{"compound": "FeCoB", "space_group": "Fmmm", "method": "PBE", "volume [Å³ per atom]": 8.8}
{"compound": "MgSi2O3(SO4)2", "space_group": "C2", "method": "HSE06", "volume [Å³ per atom]": 14.5}
{"compound": "KTl2FeF6", "space_group": "C2/m", "method": "r²SCAN+U", "volume [Å³ per atom]": 17.4}
{"compound": "NaFeMo2O8", "space_group": "C2/m", "method": "r²SCAN+U", "volume [Å³ per atom]": 14.5}
{"compound": "MnS2", "space_group": "R-3m", "method": "r²SCAN+rVV10", "volume [Å³ per atom]": 20.1, "experiment": "MnS2 (Pa-3): volume = 18.76 Å³/atom (diffraction)"}
{"compound": "CoTcO3", "space_group": "R-3", "method": "r²SCAN+U", "volume [Å³ per atom]": 10.8}
{"compound": "Lu2Pd2Sn", "space_group": "P4/mbm", "method": "r2SCAN", "volume [Å³ per atom]": 20.7}
{"compound": "MgIn2Po4", "space_group": "I-42m", "method": "r²SCAN+rVV10", "volume [Å³ per atom]": 37.7}
{"compound": "Ta2BSe2", "space_group": "R-3m", "method": "r²SCAN+rVV10", "volume [Å³ per atom]": 17.4}
{"compound": "Li9SbAs2", "space_group": "P-3m1", "method": "HSE06", "volume [Å³ per atom]": 15.2}
{"compound": "TaRh3H", "space_group": "Pm-3m", "method": "r2SCAN", "volume [Å³ per atom]": 12.0}
{"compound": "BiIn2GaS6", "space_group": "P21/m", "method": "r²SCAN+rVV10", "volume [Å³ per atom]": 23.3}
{"compound": "Ba2Nb3O9", "space_group": "Cmmm", "method": "r2SCAN", "volume [Å³ per atom]": 14.1}
{"compound": "BeMn2O4", "space_group": "Pnma", "method": "r²SCAN+U", "volume [Å³ per atom]": 9.6}
{"compound": "BaBiBS4", "space_group": "C2/m", "method": "r2SCAN", "volume [Å³ per atom]": 25.6, "experiment": "volume = 24.76 Å³/atom (293 K, diffraction)"}
{"compound": "V6As", "space_group": "Cmmm", "method": "PBEsol", "volume [Å³ per atom]": 13.3}
{"compound": "Ba2InO3F", "space_group": "P4/nmm", "method": "r2SCAN", "volume [Å³ per atom]": 17.4}
{"compound": "CoPd3Cl8", "space_group": "R-3m", "method": "r²SCAN+U", "volume [Å³ per atom]": 22.9}
{"compound": "MnTcO4", "space_group": "I41md", "method": "r2SCAN", "volume [Å³ per atom]": 10.1}
{"compound": "Ta2W2Ni", "space_group": "I4/mmm", "method": "PBE", "volume [Å³ per atom]": 15.9}
{"compound": "ZnMoO4", "space_group": "I-4", "method": "r²SCAN+U", "volume [Å³ per atom]": 25.1, "experiment": "ZnMoO4 (P-1): volume = 14.27 Å³/atom (diffraction)"}
{"compound": "NaHfReH6", "space_group": "F-43m", "method": "r2SCAN", "volume [Å³ per atom]": 8.4}
{"compound": "2H-CdI2", "space_group": "P-3m1", "method": "HSEsol", "volume [Å³ per atom]": 36.4, "experiment": "CdI2 (P3m1): volume = 35.47 Å³/atom (diffraction)"}
{"compound": "La3(CN2)4I", "space_group": "P21/m", "method": "r²SCAN+rVV10", "volume [Å³ per atom]": 15.9}
{"compound": "Cu2GeSe3", "space_group": "Cc", "system": "non-spin-polarized", "method": "r2SCAN", "volume [Å³ per atom]": 21.6, "experiment": "Cu2GeSe3 (Cc): volume = 21.48 Å³/atom (293 K, diffraction)"}
{"compound": "antiperovskite Mn3PtN", "space_group": "Pm-3m", "method": "r2SCAN", "volume [Å³ per atom]": 12.7, "experiment": "volume = 12.53 Å³/atom (diffraction)"}
{"compound": "NaSrFeF6", "space_group": "P212121", "method": "r2SCAN", "volume [Å³ per atom]": 14.3, "experiment": "volume = 14.51 Å³/atom (diffraction)"}
{"compound": "Gd2AuScO6", "space_group": "P-1", "method": "r2SCAN", "volume [Å³ per atom]": 13.2}
{"compound": "Sb6O13", "space_group": "Cm", "method": "r2SCAN", "volume [Å³ per atom]": 14.5}
{"compound": "TaTeSe", "space_group": "Cm", "method": "rev-vdW-DF2", "volume [Å³ per atom]": 24.5}
{"compound": "Mn4CuGe3O", "space_group": "P6322", "method": "r2SCAN", "volume [Å³ per atom]": 13.8}
{"compound": "Ba3Er4O9", "space_group": "R32", "method": "HSE06", "volume [Å³ per atom]": 16.5, "experiment": "Ba3Er4O9 (R3): volume = 16.76 Å³/atom (diffraction)"}